At the revTPSS level, Co<sub>2</sub>FeGa (Fm-3m) shows a lattice constant a of 5.636 Å. In experiments on Co2FeGa (Fm-3m), a = 5.737 Å.
According to BLYP, orthorhombic barium iodide (Pnma) has a volume of 49.6 Å³/atom. When BaI2 (Pnma) is measured, the volume is 42.18 Å³/atom (diffraction).
At the PBEsol, harmonic, on the crystal relaxed again in that level, Mn3O4 (I41/amd) (remark: without LO-TO splitting) shows a top optical phonon of 608 cm-1. When it is measured, the highest zone-centre phonon is 660 cm⁻¹ (tetragonal spinel, single crystal, 300 K, Raman scattering).
According to SCAN, UN (Fm-3m) has a spin moment of U of 1.08 μB. In the lab, it shows an ordered moment of 0.75 μB (NaCl type, for U, extrapolated to 0 K, neutron diffraction).